DFT results

Q: What does r²SCAN+D4 give for triclinic AsN3S20Cl4 (P1)?
A: The volume is 27.6 Å³/atom.

Task: estimate the r²SCAN+rVV10 result for tetragonal ReO2I2 (P4/mmm).
Answer: volume 25.5 Å³/atom

Q: What does PBE give for triclinic RbLa2F7 (P-1)?
A: The volume is 20.8 Å³/atom.

Task: estimate the r²SCAN+D4 result for trigonal BiTeBr (P3m1).
Answer: volume 35.6 Å³/atom

Q: What does r²SCAN+U+rVV10 give for tetragonal SrCaFe2O4 (P4/mmm)?
A: The volume is 13.0 Å³/atom.

Task: estimate the r²SCAN+U result for rhombohedral ScCrF6 (R-3).
Answer: volume 13.4 Å³/atom

Task: estimate the r²SCAN result for tetragonal Tl2CuNiCl6 (P4/mmm).
Answer: volume 22.7 Å³/atom

Task: estimate the r²SCAN result for tetragonal EuPt2Al2 (P4/nmm).
Answer: volume 19.1 Å³/atom

Task: estimate the vdW-DF3-opt2 result for RhSeCl (P3m1).
Answer: volume 20.4 Å³/atom

Task: estimate the r²SCAN+U result for BaPaUO6 (P212121).
Answer: volume 17.1 Å³/atom

In experiments on TlGaTe2 (I4/mcm), the volume is 30.48 Å³/atom (diffraction).
Q: What does r²SCAN give for orthorhombic TlGaTe2 (Pnma)?
A: The volume is 33.8 Å³/atom.

Task: estimate the r²SCAN result for hexagonal Na4Ba3N (P63/m).
Answer: volume 42.5 Å³/atom

Q: What does r²SCAN give for rhombohedral U5As2S3 (R-3m)?
A: The volume is 23.2 Å³/atom.

Q: What does r²SCAN give for orthorhombic DyBi2 (Cmce)?
A: The volume is 30.2 Å³/atom.

Q: What does r²SCAN+rVV10 give for Rb3SeS2 (P31m)?
A: The volume is 35.2 Å³/atom.

Q: What does r²SCAN give for monoclinic MgHgSn2F6 (C2/c)?
A: The volume is 19.7 Å³/atom.

Q: What does r²SCAN+U give for orthorhombic Sr4FeO5 (Pmmn)?
A: The volume is 16.0 Å³/atom.

Task: estimate the r²SCAN+rVV10 result for tetragonal CuMnF4 (I4/mcm).
Answer: volume 11.0 Å³/atom

Task: estimate the r²SCAN result for Tm2MgO4 (Fd-3m).
Answer: volume 13.6 Å³/atom

Q: What does HSEsol give for tetragonal K2Hg6S7 (P-421m)?
A: The volume is 25.7 Å³/atom.

Task: estimate the r²SCAN result for tetragonal MgCr7Rh2 (P4/mmm).
Answer: volume 13.5 Å³/atom

Q: What does r²SCAN give for monoclinic CeNb6Ru3 (C2/m)?
A: The volume is 17.5 Å³/atom.

Q: What does r²SCAN give for orthorhombic PtCuB (Fddd)?
A: The volume is 12.6 Å³/atom.

Task: estimate the r²SCAN result for Ti3VC3N (Pm-3m).
Answer: volume 9.6 Å³/atom

Task: estimate the r²SCAN+U result for Mn4NCl5 (P31m).
Answer: volume 23.1 Å³/atom

Q: What does r²SCAN give for LiMnNiSn (F-43m)?
A: The volume is 14.2 Å³/atom.

Q: What does r²SCAN give for CaBe(CO3)F2 (Pm)?
A: The volume is 11.4 Å³/atom.

Q: What does HSE06 give for rhombohedral Sr2BN2Br (R-3m)?
A: The volume is 21.8 Å³/atom.

Q: What does r²SCAN give for Li4FePt5 (P-6m2)?
A: The volume is 13.7 Å³/atom.

Task: estimate the r²SCAN result for monoclinic Na2MnSiO4 (Pc).
Answer: volume 13.0 Å³/atom

When Li2CaGeO4 (I-42m) is measured, the volume is 10.89 Å³/atom (diffraction).
Q: What does r²SCAN give for tetragonal Li2CaGeO4 (I-4)?
A: The volume is 12.3 Å³/atom.

Task: estimate the r²SCAN result for tetragonal Cu2BeSiTe4 (I-42m).
Answer: volume 25.1 Å³/atom